r2SCAN, from the Fermi surface predicts that beta′-TiCu4 has an average Drude plasma frequency of 3.26 eV.
rev-vdW-DF2 predicts that AuBrCl2 [C2/c] has a magnetization M of 0.0 Bohr magnetons per atom.
r2SCAN+rVV10 gives indium selenide bromide [Pmmn] an enthalpy of formation of -0.8 eV per atom.
phonons alone in PBEsol, at 300 K predicts that lanthanum thorium silicide (LaThSi2) [Cmcm] has an electron mean free path at room temperature of 6.8 nm.
DFT-r2SCAN gives thallium chlorate [R3m] a density of 5.59 g/cm3, a signed distance to the hull of all other phases (positive above) of 171 meV per atom and a cohesive energy of 2.72 eV per atom. Experimentally, it has a density of 5.5 g/cm³ (trigonal).
DFT-r2SCAN predicts that intermetallic Mg3Hg2Ga [Pmma] has a minimum plasma frequency over polarization directions of 7.85 eV.
DFT-HSE06 predicts that strontium zinc antimonide (SrZn2Sb2) [P-3m1] has a calculated E_gap of 0.3 eV. As measured, SrZn2Sb2 (P-3m1) has a band gap of 0.27 eV (polycrystal, thermal gap from the Seebeck maximum).
DFT-HSE06 gives lithium tetrahydroberyllate [Fd-3m] a calculated E_gap of 5.0 eV.
r2SCAN with spin-orbit coupling predicts that PdIBr [P21] has a valence-band-edge spin splitting calculated with r²SCAN of 1 meV, a Rashba parameter at the VBM (r2SCAN) of 0.05 eV Å, a r2SCAN share of the spin texture along one axis near the VBM of 56 %, a r2SCAN overall share of valence-band-edge spins along a single axis of 56 % and a r²SCAN spin-splitting energy ΔE at the CBM of 117 meV.
r2SCAN+U gives lithium vanadium oxide (Li2VO3) [C2/c] a calculated minimum vertical gap between the valence and conduction bands of 1.71 eV.
r2SCAN+rVV10 gives magnesium cadmium manganese telluride (MgCd2MnTe4) [I-42m] a maximum local magnetic moment of 4.39 μ_B, a Js of 0.00 T and a magnetic energy difference ΔE = E_other − EFM (lowest-energy other order) of -5 meV per magnetic atom.
DFT-r2SCAN gives beta-mercuric iodate a hydrostatic piezoelectric strain constant of 62.6 pC/N, a minimum principal piezoelectric strain coefficient for a field along the polar axis of -18.3 pC/N, a maximum shear piezoelectric coefficient of 79.4 pC/N and a largest squared coupling factor of the thickness-shear mode of 31.7 %.